First-principles data

We ran MS-PBEl on SrMnTeO6 (P312) and found that its ΔE_f is -1.9 eV atom⁻¹.
We ran GGA-PBEsol on HgCdSe₂ (P-4m2, No. 115) and found that its ΔE_f is -0.4 eV atom⁻¹.
We ran r²SCAN on TiW₂SiC₄ (P3m1, No. 156) and found that its ΔE_f is 0.1 eV atom⁻¹.
We ran rev-vdW-DF2 on As₂S₂Se (R-3m, No. 166) and found that its ΔE_f is -0.2 eV atom⁻¹.
We ran GGA-PBEsol on Y₂S₂Se (C2, No. 5) and found that its ΔE_f is -2.0 eV atom⁻¹.
In experiments on AgTi (P4/nmm), the formation enthalpy is -3.199 kJ/mol, or -0.01658 eV/atom (powder, direct synthesis calorimetry). We ran GGA-PBEsol on AgTi (R-3m, No. 166) and found that its ΔE_f is 0.1 eV atom⁻¹.
We ran GGA-PBEsol on HgPb₄Se₅ (R-3m, No. 166) and found that its ΔE_f is -0.4 eV atom⁻¹.
We ran HSE on Ir₅MoSi₄ (P4/mmm, No. 123) and found that its ΔE_f is -0.5 eV atom⁻¹.
When Zn₃Cd₃S₂Te₄ (P3m1, No. 156) is calculated with GGA-PBEsol, the ΔE_f is -0.4 eV atom⁻¹.
When Ta2Au3 (I4/mmm) is calculated with PET-MAD-S 1.6 (machine-learned potential), the ΔE_f is -0.1 eV atom⁻¹.
When Mn₂RuV (P4/mmm, No. 123) is calculated with GGA-PBEsol (remark: not the ground state), the ΔE_f is 0.0 eV atom⁻¹.
When ReHfSe4 (Cmmm) is calculated with DFT-LDA (remark: doubtful: it includes the strain energy of another functional's geometry), the ΔE_f is -0.5 eV atom⁻¹.
When Pd6AlBi (Amm2) is calculated with OFR2 (remark: doubtful: it includes the strain energy of another functional's geometry), the ΔE_f is -0.4 eV atom⁻¹.
When Cu₅Zn₂Ni (Pmmm, No. 47) is calculated with GGA-PBEsol, the ΔE_f is -0.1 eV atom⁻¹.
We ran HSE on MnPdCo₄ (Cm, No. 8) (remark: doubtful: it includes the strain energy of another functional's geometry) and found that its ΔE_f is 0.0 eV atom⁻¹.
We ran HSE on K2NaFeBr6 (Fm-3m) (remark: not the ground state) and found that its ΔE_f is -1.4 eV atom⁻¹.